DFT results

We ran r2SCAN+rVV10 on InSbTe3 [R3m] and found that its bulk elastic modulus is 30 GPa.
When Mn3IrGe (P213) is measured, the ordered moment is 3.39 μB (for Mn, powder neutron diffraction). When Mn3IrGe [P213] is calculated with r²SCAN (remark: the magnetic order is undecided), the maximum atomic magnetic moment μ_max is 3.91 μ_B, the μ0M is 0.56 T, the abs((N_↑ − N_↓)/(N_↑ + N_↓)) at EF is 12 % and the E(lowest non-FM order) − E(FM) is -39 meV per magnetic atom.
When orthorhombic ZnMg8N6 [C222] is calculated with HSE06, the atomic volume is 12.4 Å3/atom.
We ran r²SCAN on the (001) surface of Zr4Si3Sb5 [P-4m2] and found that its surface formation energy is 0.81 J m⁻².
Measurements on Ni (Fm-3m) find a bulk modulus of 180 GPa (fcc, approximate value). We ran r²SCAN on Ni and found that its bulk elastic modulus is 219 GPa.
We ran r²SCAN on Ba2CaOsO6 [Fm-3m] and found that its net magnetic moment μ is 0.20 μ_B/atom.
We ran r²SCAN on LaYCu3 [Cmcm] and found that its ΔEf is -0.19 eV atom⁻¹.
We ran HSE06 on orthorhombic V2SrO5 [Pmmn] and found that its maximum atomic magnetic moment μ_max is 0.70 μ_B, its μ0M is 0.00 T and its E(lowest non-FM order) − E(FM) is -13 meV per magnetic atom.
When the (331) surface of CoNiGa2 [Fm-3m] is calculated with r²SCAN, the surface formation energy is 1.60 J m⁻².
When zircon-type VLaO4 is calculated with HSE06, the calculated min. direct gap is 4.70 eV and the density ρ is 4.64 g cm⁻³.
When rhombohedral Cu3Li2Ge [R-3m] is calculated with r2SCAN+rVV10, the modulus of rigidity is 44 GPa and the elastic modulus is 112 GPa.
When hexagonal SnRhEr [P-62m] is calculated with r²SCAN, the density ρ is 10.53 g cm⁻³, the energy above the lowest-energy combination of other phases is -77 meV atom⁻¹ and the DOS at the Fermi level is 0.54 per eV per atom.